In2Ga3AlAs6 [Cm], uniaxially strained by +1% along [100] / PBEsol / longest As bond length in the first coordination shell 2.636 Å / mean strain normal to the load axis -0.220 %
AuFeTe2 [P-6m2], at 2 GPa / LDA / cell volume per atom 25.4 Å³ per atom
Bi2As2SeTe5, two-dimensional structure, cell parameters taken from Bi2Sb2SeTe5 / PBEsol (remark: doubtful) / electron affinity (EA) 4.68 eV
PbGe3 [Cm] / MACE-MPA-0 (machine-learned potential) / cell volume per atom 27.5 Å³ per atom
Ba3Al2Si2 [Immm], under biaxial strain of +3% in the (100) plane / r2SCAN / a-axis length 4.271 Å / lattice parameter b 5.295 Å / lattice parameter c 20.55 Å / density 3.731 g/cm3 / mean nearest-neighbour distance 2.991 Å / d_min(Ba–first shell) 3.553 Å; vs expt.: Ba3Al2Si2 (Immm): a = 4.204, b = 5.081, c = 19.57 Å (diffraction, on the paper's own axes)
LiBiHfTiO6 [F-43m] / MACE-MPA-0+D3(BJ) (machine-learned potential) / lowest optical-branch frequency at the BZ center (negative for an imaginary mode) -255.5 cm⁻¹
Ga2AsSb [R3m], +4.5% uniaxial strain along [0001], other dimensions held / r2SCAN+rVV10 / calculated energy gap 0.00 eV; vs expt.: unstrained GaAs0.5Sb0.5 (alloy, F-43m): band gap = 0.81 eV
Cs3Cl2Br [Immm], uniaxially strained by -1.2% along [100] / PBEsol / energy relative to the unstrained structure 0.265 meV/atom / uniaxial stress σ (positive in tension) -0.141 GPa
TaSnSe4 [P-3m1] / PBE+D3(BJ) (remark: doubtful) / average DOS within approximately ±0.4 eV of the Fermi level 0.546 states/eV per atom
AgInBi2 [C2/m], cell parameters taken from AgInSn2 / PBE / mean nearest-neighbour distance 3.038 Å / average of the 12 shortest interatomic distances from the Bi site 3.345 Å
Ruddlesden–Popper SRO327 [I4/mmm], uniaxially strained by -2.25% along [110] / PBE / mean strain normal to the load axis 0.701 %
TiNbCo4 [F-43m], +3% biaxial strain in the (110) plane / PBEsol / average DOS within approximately ±0.2 eV of the Fermi level 1.621 states/eV per atom / energy relative to the unstrained structure 28.31 meV/atom / mean in-plane normal stress in the tension-positive convention 12.16 GPa